Calculated properties

We ran OFR2 on Rb₂CaCl₂I₂ (space group I4/mmm) (remark: doubtful: it includes the strain energy of another functional's geometry) and found that its formation enthalpy is -2.09 eV atom⁻¹. We ran r²SCAN+rVV10 on a sheet of CoPt3Se8 (space group R-3m) (2 layers) and found that its energy of cleavage is 0.44 J m-2. We ran WC on Au₇CdAg₂ (space group C2/m) (remark: doubtful: it includes the strain energy of another functional's geometry) and found that its ΔH_mix relative to Au₇Ag₃ (C2/m) and Au₇Cd₃ (C2/m) is -7.231 meV atom⁻¹. When the (100) HfRhNiZn surface (space group I4̄m2) (4.0 Å film) is calculated with TASK, the workfunction is 3.78 eV. We ran r²SCAN on the (110) RhNi₄ surface (space group I4/m) (11.9 Å film) and found that its density of electronic states g(E) within roughly 0.2 eV on either side of the Fermi level is 1.120 states/eV per atom, its spin polarisation of the electronic states near the Fermi level is -74.02 % and its largest local magnetic moment (spin contribution) is 1.036 μ_B. We ran optB86b-vdW on N substituting for C in Mn2ZnC (space group P63/mmc) (12.5% N) and found that its density of electronic states g(E) within roughly 0.4 eV on either side of the Fermi level is 0.666 states/eV per atom, its spin polarisation of the electronic states near the Fermi level is 2.73 %, its total spin magnetic moment of the cell is 30.13 μ_B and its largest local magnetic moment (spin contribution) is 2.023 μ_B. When a substitutional Ir impurity at the Ru site in B2 ruthenium monosilicide (1 in 16) is calculated with r²SCAN, the density of electronic states g(E) within roughly 0.4 eV on either side of the Fermi level is 0.205 states/eV per atom. When a neutral vacancy on the Tl sublattice (6-fold site) in Tl₅Se₂I (space group I4/mcm) (32-atom cell) is calculated with r²SCAN, the average outward movement of the atoms coordinating the defect site is 0.030 Å and the greatest distance moved by any host atom is 0.161 Å. When the (001) NbMoSi surface (space group Pnma) (16.1 Å film) is calculated with r²SCAN+rVV10, the density of electronic states g(E) within roughly 0.2 eV on either side of the Fermi level is 0.739 states/eV per atom. When Bi1.5In0.5Se3 (alloy, R-3m) is measured, the band gap is 0.6 eV (film, optical). We ran BEEF-vdW on a substitutional Sn impurity at the In site in Bi₃InSe₆ (space group Cmc2₁) (1 in 4) and found that its calculated width of the largest electronic gap close to EF is 0.825 eV and its calculated energy separation between the highest filled and lowest empty states is 0.000 eV. When the (001) ScHf₄N₄ surface (space group I4/m) (6.7 Å film) is calculated with r²SCAN, the average distance from each atom to its closest neighbor is 2.182 Å, the film thickness (nucleus to nucleus) is 4.689 Å and the shortest interatomic distance d_min is 2.137 Å. When a neutral Ge-on-Pd antisite in Pt2PdGe (space group Fmmm) (32-atom cell) is calculated with optB88-vdW, the density of electronic states g(E) within roughly 0.4 eV on either side of the Fermi level is 0.420 states/eV per atom. We ran GGA-PBEsol on the (100) YZrBi surface (space group P4/nmm) (4.3 Å film) and found that its density of electronic states g(E) within roughly 0.2 eV on either side of the Fermi level is 1.506 states/eV per atom. When a sheet of In2SiS2Se (space group P-1) (2 layers) is calculated with LDA, the calculated electronic band gap is 1.59 eV. We ran PBEsol+DMFT on the (111) fcc cobalt surface (10.0 Å film) and found that its largest paramagnetic-state d-shell local moment at long times is 0.931 μ_B, its largest instantaneous d-shell magnetic moment is 1.671 μ_B and its quasiparticle mass enhancement is 2.344. When a substitutional C impurity at the As site (next to 2 B) in InGaBAs₃ (space group Imm2) (1 in 15) is calculated with SevenNet-l3i5 (machine-learned potential) (remark: doubtful), the substitutional energy is 1.33 eV.